compound & space group & system & theory & remark & result & lab value \\
\hline
IrB3 & P-6m2 & (11-20) surface, 4.4 Å film & r2SCAN+D3(BJ)+SOC & - & N(E) within ~0.2 eV of E_F 0.397 states/eV per atom & - \\
YBO2Se & Cmc21 & - & DD-r2SCANH & - & computed widest DOS gap near the Fermi level E_F 4.176 eV; computed HOMO-LUMO energy gap ΔE_HL 4.176 eV & band gap 3.45 eV (optical) \\
BaLaCuS₃ & P2₁/m & - & r2SCAN & - & computed electronic band gap 1.06 eV & - \\
Ba₅Ca & - & (10-10) slab, film thickness ca. 13 Å, Miller–Bravais indices {11-20} in the underlying hexagonal lattice & r2SCAN & doubtful: the cells may differ in a second way, such as a distortion that only some of them made, so their differences needn't come from the stated change & electron work function 2.31 eV & - \\
Ca₂TiRh₄As₃ & P-4m2 & Pb atom occupying an As lattice site (Pb_As) (4-fold site), on 1 of 9 sublattice sites & OFR2 & - & N(E) within ~0.4 eV of E_F 0.645 states/eV per atom & - \\
V₂Fe & P-3m1 & - & r2SCAN & - & E_form -0.03 eV/atom & - \\
In₇GaP₆As₂ & Pm & neutral As on the P site (As_P) (site 1 of 6), 32 atoms per supercell & HSE06 & - & computed widest DOS gap near the Fermi level E_F 1.115 eV; computed HOMO-LUMO energy gap ΔE_HL 1.115 eV & - \\
Hf3S4Te2 & C2/m & Nb substituting for Hf (5-fold site), 1 in 9 & r2SCAN+D3(BJ) & - & N(E) within ~0.4 eV of E_F 0.259 states/eV per atom & - \\
HfZrBi & Pnma & - & SevenNet-l3i5 (machine-learned potential) & - & G_H 26.99 GPa; polycrystalline Young's modulus (Hill) 74.10 GPa; polycrystalline Poisson's ratio ν (Hill average) 0.373; polycrystalline longitudinal sound velocity 3.465 km/s; transverse elastic wave velocity in the polycrystal 1.560 km/s; elastic Debye temperature θ_D 181.9 K & - \\
AuSe₆Br₂ & P-1 & neutral Au interstitial (Auᵢ), 27-atom host supercell, chemical potentials taken from the elemental phases & LDA & doubtful: it includes the strain energy of another functional's geometry & formation enthalpy 0.79 eV & - \\
Cd₂HgS₂Se & Imm2 & (010) face, t_film = 6.3 Å & r2SCAN+D3(BJ) & - & computed electronic band gap 1.52 eV & - \\
BeLa₃AlS₇ & P6₃ & Sn atom occupying an Al lattice site (Sn_Al), on 1 of 4 sublattice sites & HISS & - & computed HOMO-LUMO energy gap ΔE_HL 0.775 eV; total magnetic moment per cell 1 Bohr magnetons; largest local magnetic moment (spin contribution) 0.252 Bohr magnetons & - \\
Ca₃Sc₂HfAs₆ & C2/m & (010) face, t_film = 5.9 Å & r2SCAN & - & electron work function 4.06 eV & - \\
Ba₈La & I4/mmm & (100) face, t_film = 12.6 Å & PBEsol & - & N(E) within ~0.2 eV of E_F 2.070 states/eV per atom & - \\
In₃Al₂AsSb₄ & C2 & - & PBEsol+D3 & - & computed widest DOS gap near the Fermi level E_F 0.244 eV; computed HOMO-LUMO energy gap ΔE_HL 0.244 eV & - \\
ZrTiSnS₆ & - & isolated sheet & HISS & - & ionization energy 7.42 eV & - \\
Y2Pt2In3 & C2/m & (001) surface, 6.8 Å film & r2SCAN & - & electron work function 4.12 eV & - \\
BaSbAs & P21/m & (010) surface, 10.7 Å film & r2SCAN+SOC & - & electron work function 3.25 eV & - \\
MgAg₂Al₂ & P-1 & - & SOGGA & - & N(E) within ~0.4 eV of E_F 0.273 states/eV per atom & - \\
Pt₄GaSn & P4/mmm & Zn atom occupying a Ga lattice site (Zn_Ga), on 1 of 4 sublattice sites & HSE06 & - & substitutional energy 1.07 eV & - \\
BeCd₂HgTe₄ & I-42m & - & HSE06 & - & E_form -0.46 eV/atom & - \\
TiTa₃Co₈ & P-4m2 & neutral Ti on the Ta site (Ti_Ta) (next to 12 Co and 4 Ta), 24-atom host supercell, chemical potentials taken from the elemental phases & MACE-MPA-0 (machine-learned potential) & - & formation enthalpy -0.29 eV & - \\
Ca₂RhN₂ & I4/mmm & - & r2SCAN+SOC & - & N(E) within ~0.4 eV of E_F 0.650 states/eV per atom & - \\
Pd₂Ge & I4/mmm & (101) face, t_film = 13.3 Å & MGGAC & - & N(E) within ~0.2 eV of E_F 0.286 states/eV per atom & - \\